- TiMn$_2$Co$_4$Si [P4/mmm]: r2SCAN meta-GGA highest magnetic moment on any atom 3.25 μ_B, spontaneous magnetization 1.25 T, unsigned degree of spin polarisation at E$_F$ 90 %, energy advantage of parallel spin alignment over the best alternative arrangement 228 meV per magnetic atom
- Rb2LiFeO4 [C2]: DFT (PBE) highest magnetic moment on any atom 1.93 μ_B, spontaneous magnetization 0.00 T, energy advantage of parallel spin alignment over the best alternative arrangement -1 meV per magnetic atom
- FeTiF$_6$ [R$\bar{3}$]: r2SCAN meta-GGA highest magnetic moment on any atom 3.57 μ_B, spontaneous magnetization 0.43 T, energy advantage of parallel spin alignment over the best alternative arrangement 13 meV per magnetic atom
- Na$_2$Ni$_3$O$_6$ [Cm]: r2SCAN+U highest magnetic moment on any atom 0.99 μ_B, spontaneous magnetization 0.00 T, energy advantage of parallel spin alignment over the best alternative arrangement -8 meV per magnetic atom
- Bi$_4$CuCoO$_8$ [P4cc]: r2SCAN+U highest magnetic moment on any atom 2.50 μ_B, spontaneous magnetization 0.11 T, energy advantage of parallel spin alignment over the best alternative arrangement -10 meV per magnetic atom
- TlMnO$_3$ [R$\bar{3}$]: r2SCAN+U highest magnetic moment on any atom 3.80 μ_B, spontaneous magnetization 0.80 T, unsigned degree of spin polarisation at E$_F$ 78 %, energy advantage of parallel spin alignment over the best alternative arrangement 78 meV per magnetic atom
- CuVF$_6$ [P2$_1$/c]: r2SCAN+U+rVV10 highest magnetic moment on any atom 0.87 μ_B, spontaneous magnetization 0.00 T, energy advantage of parallel spin alignment over the best alternative arrangement -47 meV per magnetic atom
- CuCo$_3$Ru$_4$O$_{12}$ [Im$\bar{3}$]: r2SCAN meta-GGA highest magnetic moment on any atom 1.79 μ_B, spontaneous magnetization 0.00 T, unsigned degree of spin polarisation at E$_F$ 93 %, energy advantage of parallel spin alignment over the best alternative arrangement -76 meV per magnetic atom
- Sr$_4$FeSe$_5$ [P4/nmm]: r2SCAN meta-GGA highest magnetic moment on any atom 3.25 μ_B, spontaneous magnetization 0.00 T
- Ni$_2$RuSe$_6$ [P2$_1$/c]: r2SCAN meta-GGA highest magnetic moment on any atom 1.17 μ_B, spontaneous magnetization 0.00 T, energy advantage of parallel spin alignment over the best alternative arrangement -108 meV per magnetic atom
- Li4CoRuO6 [C2]: r2SCAN meta-GGA highest magnetic moment on any atom 1.54 μ_B, spontaneous magnetization 0.00 T, energy advantage of parallel spin alignment over the best alternative arrangement -3 meV per magnetic atom
- K$_2$UReO$_6$ [Fm$\bar{3}$m]: r2SCAN+U highest magnetic moment on any atom 1.09 μ_B, spontaneous magnetization 0.25 T, unsigned degree of spin polarisation at E$_F$ 100 %, energy advantage of parallel spin alignment over the best alternative arrangement 27.9 meV per magnetic atom
- Cs$_2$Ba$_2$V$_3$F$_{12}$ [R$\bar{3}$m]: r2SCAN+U (remark: the magnetic order is undecided) highest magnetic moment on any atom 2.21 μ_B, spontaneous magnetization 0.11 T, energy advantage of parallel spin alignment over the best alternative arrangement -97 meV per magnetic atom
- KOs$_2$O$_6$ [I4$_1$22]: r2SCAN+rVV10 highest magnetic moment on any atom 0.65 μ_B, spontaneous magnetization 0.00 T, unsigned degree of spin polarisation at E$_F$ 0.0 %, energy advantage of parallel spin alignment over the best alternative arrangement -55 meV per magnetic atom
- VFe$_3$Ni$_4$ [Fmmm]: r2SCAN+rVV10 highest magnetic moment on any atom 2.89 μ_B, spontaneous magnetization 1.17 T, unsigned degree of spin polarisation at E$_F$ 24 %
- KMnAs [P4/nmm]: r2SCAN meta-GGA highest magnetic moment on any atom 4.09 μ_B, spontaneous magnetization 0.00 T, energy advantage of parallel spin alignment over the best alternative arrangement -369.7 meV per magnetic atom; vs experiment: ordered moment = 4.03 μB (powder, for Mn, 14 K, neutron diffraction)
- NaCu$_2$O$_2$ [Pnma]: r2SCAN+rVV10 (remark: the magnetic order is undecided) highest magnetic moment on any atom 0.61 μ_B, spontaneous magnetization 0.00 T, energy advantage of parallel spin alignment over the best alternative arrangement -1 meV per magnetic atom; vs experiment: ordered moment = 0.64 μB (isostructural to LiCu2O2, for Cu, quoted from earlier work)
- Rb$_2$MnTiCl$_6$ [C2/m]: HSE06 hybrid DFT highest magnetic moment on any atom 4.43 μ_B, spontaneous magnetization 0.00 T, energy advantage of parallel spin alignment over the best alternative arrangement -4 meV per magnetic atom
- FeAuF$_6$ [R$\bar{3}$]: r2SCAN+U highest magnetic moment on any atom 4.00 μ_B, spontaneous magnetization 0.33 T, energy advantage of parallel spin alignment over the best alternative arrangement 65 meV per magnetic atom
- Co$_2$GaAl$_4$ [C2/m]: r2SCAN meta-GGA highest magnetic moment on any atom 0.47 μ_B, spontaneous magnetization 0.09 T, unsigned degree of spin polarisation at E$_F$ 10 %, energy advantage of parallel spin alignment over the best alternative arrangement 13 meV per magnetic atom
- cobalt metastannate (CoSnO$_3$) [R$\bar{3}$]: r2SCAN meta-GGA highest magnetic moment on any atom 2.56 μ_B, spontaneous magnetization 0.00 T, energy advantage of parallel spin alignment over the best alternative arrangement -6 meV per magnetic atom
- CaMnO$_2$ [R$\bar{3}$m]: HSE06 hybrid DFT highest magnetic moment on any atom 4.31 μ_B, spontaneous magnetization 0.00 T, energy advantage of parallel spin alignment over the best alternative arrangement -17 meV per magnetic atom
- NaCa5Fe4O10 [C2]: r2SCAN+U highest magnetic moment on any atom 3.99 μ_B, spontaneous magnetization 0.00 T, energy advantage of parallel spin alignment over the best alternative arrangement -1 meV per magnetic atom
- UNiOs [Imma]: r2SCAN meta-GGA highest magnetic moment on any atom 1.52 μ_B, spontaneous magnetization 0.35 T, unsigned degree of spin polarisation at E$_F$ 29 %, energy advantage of parallel spin alignment over the best alternative arrangement 22 meV per magnetic atom